DFT results

Calculations on the (010) surface of ScAlN2 in Pna21 (13.7 Å film) with hybrid DFT (HSE06) yield an ionisation energy of 5.32 eV.

With DFT (LDA), we obtain for the trigonal InAlAsSb(11-20) surface in P3m1 (4.3 Å film) an ionisation energy of 5.49 eV.

With HSE06@PBE, we obtain for a two-dimensional (2D) nanosheet of hexagonal tungsten(IV) sulfide (WS2) in P63/mmc (3 layers) an ionisation energy of 5.33 eV. Measurements on WS2 (R3m) find an ionisation energy of 5.74 eV (film, 1 layer).

With PBE+D4, we obtain for the rhombohedral Li4SSe(11-20) surface in R-3m (4.2 Å film) an ionisation energy of 5.21 eV.